When Sr2P4O12·6H2O (P-1) is calculated with DFT-HSE06, the calculated direct gap E_g^dir is 7.50 eV.

When intermetallic Ti2NbPd (P4/mmm) is calculated with DFT-r2SCAN, the compression modulus is 153 GPa.

When the zirconium tin oxide Zr5Sn3O (P63/mcm) is calculated with DFT-PBEsol, the magnetization M is 0.00 Bohr magnetons per atom.

We ran AFQMC on cohesion (against r2SCAN) on the calcium silver fluoride CaAgF3 (R3c) and found that its auxiliary-field quantum Monte Carlo correction to the cohesive energy is -0.08 eV atom⁻¹.

When rock-salt TaC is calculated with DFT-r2SCAN, the atomic volume is 11.1 Å³ per atom. In the lab, TaC (Fm-3m) shows a volume of 11.04 Å³/atom (diffraction).

When Sc3SiN2 (10-11) (P63/mmc) is calculated with DFT-r2SCAN, the γ_surf is 1.63 J/m2.

We ran DFT-r2SCAN on CsCl-type VFe and found that its maximum on-site magnetic moment is 2.46 μ_B, its spontaneous magnetization is 0.37 T and its modulus of the electron spin polarization P(E_F) is 33 %. In the lab, it shows an ordered moment of 0.9 μB (for Fe, ordered alloy, sublattice average, slight atomic disorder, neutron diffraction) and a saturation moment per atom of 0.41 μB (saturation magnetisation).

When the cobalt silicide Co5Si3 (P63/mcm) is calculated with the RPA on formation and cohesion (on r2SCAN's orbitals), the RPA atomization energy per atom is 4.55 eV atom⁻¹.

We ran DFT-HSE06 on ScSbTe3 (Pnma) and found that its calculated energy band gap is 1.15 eV.

When intermetallic Mn3Pd5Sn2 (R-3m) is calculated with DFT-r2SCAN, the compression modulus is 139 GPa.

We ran DFT-HSE06 on FeAsS (P21/c) and found that its calculated direct gap E_g^dir is 1.65 eV. Experiment gives it a band gap of 0.78 eV.

When the mercury indium telluride Hg3In2Te6 (C2) is calculated with r2SCAN+rVV10, the atomic volume is 34.7 Å³ per atom.